Calculated properties

Formula & Symmetry & System & Method & Remark & Result & expt. \\
\hline
chromium-doped AlN, rocksalt phase, doping level 4.17% of cation sites & - & 0 GPa, Al$_{46}$Cr$_{2}$N$_{48}$ quasirandom supercell, single configuration & r2SCAN meta-GGA & not checked against measurements & a-axis lattice parameter 4.045 angstrom & - \\
Mg/Sn co-doped rocksalt AlN with 12.5% Mg and 12.5% Sn on the cation sites & - & 0 GPa, Al$_{36}$Mg$_{6}$Sn$_{6}$N$_{48}$ quasirandom supercell, single configuration & r2SCAN meta-GGA & not checked against measurements & a-axis lattice parameter 4.156 angstrom & - \\
Sn-doped rocksalt Zn$_{0.67}$Mg$_{0.33}$O with Sn on 2.08% of cation sites and charge-compensating cation vacancies on 2.08% & - & 0 GPa, Zn$_{30}$Mg$_{16}$SnO$_{48}$ quasirandom supercell, single configuration & DFT (PBEsol) & not checked against measurements & a-axis lattice parameter 4.256 angstrom & - \\
perovskite SrHfO3 with 2 N for O and 1 O vacancy in 8 formula units & - & lowest arrangement found, stress-free, space group P1, pseudocubic axes a ≤ b ≤ c & DFT (PBEsol) & not checked against measurements & cell length a 4.064 angstrom; b-axis lattice constant 4.080 angstrom; lattice constant c 4.099 angstrom; V/f.u. 67.96 Å3; average bond angle at anions shared by neighboring octahedra 157.6 °; maximum angular distortion of the unit cell from 90° 0.3 ° & - \\
ZB Al$_{0.67}$Sc$_{0.33}$N containing silicon dopants on 6.25% of cation sites and compensating cation vacancies at a site fraction of 2.08% & - & 0 GPa, Al$_{28}$Sc$_{16}$Si$_{3}$N$_{48}$ quasirandom supercell, single configuration & r2SCAN+rVV10 & not checked against measurements & a-axis lattice parameter 4.523 angstrom & - \\
L21 InZrAu$_{2}$ & - & - & r2SCAN meta-GGA & - & a-axis length 6.770 angstrom & a = 6.73 Å (diffraction) \\
D022-Ga$_{3}$Ti & No. 139 & - & r2SCAN meta-GGA & - & a-axis length 3.7616 angstrom; lattice constant c 8.7313 angstrom & a = 3.789, c = 8.734 Å (diffraction) \\
Pca21-phase HfO$_{2}$ with Ta on 12.5% and vacancies on 3.12% of the cation sites, the vacancies compensating the dopant charge & - & 0 GPa, Hf$_{27}$Ta$_{4}$O$_{64}$ quasirandom supercell, single configuration & r2SCAN meta-GGA & not checked against measurements & a-axis lattice parameter 5.233 angstrom; b lattice parameter 5.007 angstrom; c 5.050 angstrom & - \\
polar orthorhombic (Pca21) Hf0.5Zr0.5O2 with Ga on 9.38% of the cation sites and V on 9.38% of the cation sites & - & stress-free, one quasi-random Hf13Zr13Ga3V3O64 cell & DFT-LDA & not checked against measurements & a-axis lattice parameter 5.204 angstrom; b lattice parameter 4.946 angstrom; c 4.980 angstrom & - \\
gadolinium- and silicon-doped Pca2_1 ZrO$_{2}$ with the two dopants on 12.5% and 6.25% of the cation sites respectively and 3.12% of the O sites vacant for charge compensation & - & 0 GPa, Zr$_{26}$Gd$_{4}$Si$_{2}$O$_{62}$ quasirandom supercell, single configuration & DFT (PBEsol) & not checked against measurements; the polar phase is strongly distorted & a-axis lattice parameter 5.246 angstrom; b lattice parameter 5.095 angstrom; c 5.117 angstrom & - \\
180° DW on (11$\bar{2}$0) in wurtzite-type Al$_{0.833}$Gd$_{0.167}$N & - & (11-20) armchair IDB, one 240-site random-alloy cell & r2SCAN+rVV10 & - & single-domain lattice parameter a 3.229 angstrom; single-domain lattice constant c 5.103 angstrom & - \\
rhombohedral indium gallium zinc oxide & No. 160 & ordered structure model & r2SCAN meta-GGA & - & a-axis length 3.317 angstrom; lattice constant c 25.809 angstrom & - \\